First-principles data

[DFT (PBE)] BrCl5K2Os (I4mm), +3% biaxial (001) strain at constant perpendicular cell length: total magnetic moment per atom = 0.22 μB per atom
[DFT-LDA] ordered Si0.5Sn0.5 (I-4m2): N(E) within ~0.2 eV of EF = 0.416 states/eV per atom, Fermi velocity averaged over the Fermi surface = 12.16 10⁵ m/s
[DFT (PBEsol)] GeN4Si2 (P21/m), -2.4% isotropic strain within the (001) plane: calculated bandgap = 3.70 eV
[MACE-MPA-0 (machine-learned potential)] Ru2Ni2Cu (C2/m), -2.4% biaxial strain in the (100) plane: average volume per atom = 12.2 A^3/atom
[DFT (PBEsol)] Ga2InSb3 (Imm2), +1% isotropic strain within the (001) plane: cell parameter a = 4.461 Å, cell parameter along the b axis = 13.38 Å, lattice parameter c = 6.186 Å, mass per unit volume = 5.571 g cm⁻³, average nearest-neighbor distance = 2.682 Å, minimum first-shell coordination distance d_min of Sb = 2.658 Å
[HSE06 hybrid DFT] Cd5HgS3Se3 (P3m1): calculated bandgap = 1.16 eV
[r2SCAN meta-GGA] F2HNaZn (Pmmm), pressurized to 5 GPa: calculated bandgap = 3.38 eV
[DFT (PBE)] AlGaSe3 (R32): average volume per atom = 21.7 A^3/atom
[MACE-MPA-0 (machine-learned potential)] GaNbO6Pb2 (Amm2) (remark: without LO-TO splitting): highest optical phonon frequency at Γ = 657 cm^-1
[r2SCAN meta-GGA] L12 NbRu3, -1.6% isotropic strain within the (001) plane: lowest Γ-point phonon frequency excluding acoustic modes (imaginary reported as negative) = 138.6 cm^-1
[MACE-MPA-0+D3(BJ) (machine-learned potential)] cubic silver(I) oxide (Pn-3m), +0.8% isotropic strain within the (001) plane: lowest Γ-point phonon frequency excluding acoustic modes (imaginary reported as negative) = 24.75 cm^-1
[DFT (PBEsol)] WC-type tantalum monocarbide (P-6m2): elastic-constant Debye temperature TD = 475.6 K [measured: TaC (rock salt, Fm-3m): Debye temperature = 590 K (powder, calorimetric, specific heat)]